Simulation summary

Compound  Space group  Case  Functional  Remark  Result  experiment
CaLa₃H₁₁ (calcium lanthanum hydride)  R3m  -  r2SCAN meta-GGA  -  theoretical band gap Eg 1.94 eV  -
MgGaF₃ (magnesium gallium fluoride)  R3m  -  r2SCAN meta-GGA  -  volume 12.9 Å^3/atom  -
melonite (nickel ditelluride)  -  -  r2SCAN meta-GGA  -  volume 23.4 Å^3/atom  volume = 22.94 Å³/atom (diffraction)
Mg₂NiBeSi₂ (magnesium nickel beryllium silicide)  Pmn2₁  -  r2SCAN meta-GGA  -  volume 14.3 Å^3/atom  -
PbFCl-type gadolinium oxychloride  -  -  r2SCAN meta-GGA  -  formation energy per atom -3.38 eV/atom  formation enthalpy = -979 kJ/mol, or -3.38 eV/atom (298 K)
10-nm-thick Ba-doped Ga₁₈In₁₈N₃₆  -  -  VASP (PBE+U)  -  trap level above the valence band edge 1.042 eV; log10 of the SRH recombination lifetime -9.99 s; base-10 logarithm of the internal quantum efficiency at 10 A·cm⁻² -2.29 %  -
O6 Rb2 Sn1 Te1  P1̄  -  r2SCAN meta-GGA  -  volumetric mass density 5.09 g/cm3; E_compound − E_competing phases 17 meV atom⁻¹; cohesive energy per atom 4.03 eV/atom  -
sodium hexachlorostannate(IV) (Na₂SnCl₆)  P312  -  r2SCAN meta-GGA  -  net magnetization 0.00 Bohr magnetons per atom  -
Pt5AgP  P4/mmm  -  r2SCAN meta-GGA  -  formation energy per atom -0.22 eV/atom  -
BaSr₄O₅ (barium strontium oxide)  I4/m  -  an optimally tuned hybrid (PBE-based)  -  tuned SR EXX fraction 24.6 %; quadratic spread of the Wannier function used to tune the functional 1.94 Å²  -
Ba2 I2 Pt2 Si1  I4/mmm  -  r²SCAN+rVV10  -  formation energy per atom -1.30 eV/atom  -
Ba2Zn(BO3)2  R-3m  -  r2SCAN meta-GGA  -  volume 12.5 Å^3/atom  Ba2Zn(BO3)2 (Pca21): volume = 15.12 Å³/atom (diffraction)
BaLuInSe₄ (barium lutetium indium selenide)  Pnma  -  r²SCAN+rVV10  -  formation energy per atom -1.72 eV/atom  -
intermetallic Ta₃Be₂  P4/mbm  -  r2SCAN meta-GGA  -  volume 14.1 Å^3/atom  -
CaZn₂P₂ (calcium zinc phosphide)  P3̄m1  -  r²SCAN+rVV10  -  volumetric mass density 4.12 g/cm3; E_compound − E_competing phases -105 meV atom⁻¹; cohesive energy per atom 3.38 eV/atom  -
gallium-doped germanium with a dopant concentration of 10^20.5 cm⁻³, grown at 750 °C under a hydrogen partial pressure of 10^0 bar  -  -  VASP (PBEsol with hybrid band edges)  -  common logarithm of the number of holes per cubic centimeter 20.50  -
Ca1 Se2 Tl2 Xe1  R3̄m  -  r²SCAN+rVV10  -  volume 35.3 Å^3/atom  -
Cu₂WTe₄ (copper tungsten telluride)  I4̄2m  -  r²SCAN+rVV10  -  volumetric mass density 7.01 g/cm3; E_compound − E_competing phases 34 meV atom⁻¹; cohesive energy per atom 3.87 eV/atom  -
intermetallic LiIr₃  P6̄m2  (0001) slab, another cut  DFT (PBE)  -  surface energy per unit area 1.52 J m⁻²  -
cotunnite-type lead(II) bromide  -  Hᵢ  r²SCAN+rVV10, against HSE06's band edges  -  deepest defect transition level, from the nearer of the VBM and CBM 1.66 eV; donor CTL below the CB minimum 1.66 eV; interstitial hydrogen acceptor energy EA − EV 2.40 eV  -
Tl₂MgS₂ (thallium magnesium sulfide)  Ibam  -  r²SCAN+rVV10  -  volumetric mass density 6.19 g/cm3; cohesive energy per atom 3.35 eV/atom  -
CrOBr  Pmmn  -  r²SCAN+U+rVV10  the magnetic order is undecided  maximum on-site magnetic moment 2.47 μB; μ0M 0.67 T; min(E_non-FM) − EFM 0.0 meV per magnetic atom  -
+3% strained C-terminated 3C-SiC(111) surface functionalized with ⅔ NC and ⅓ As  -  -  Ours   (LDA)  -  grafting energy 0.338 eV per site; ionization potential (IP) 9.74 eV; electron affinity χs 8.61 eV  -
W3ReGeAs5  Cm  -  r2SCAN meta-GGA  -  volume 17.3 Å^3/atom  -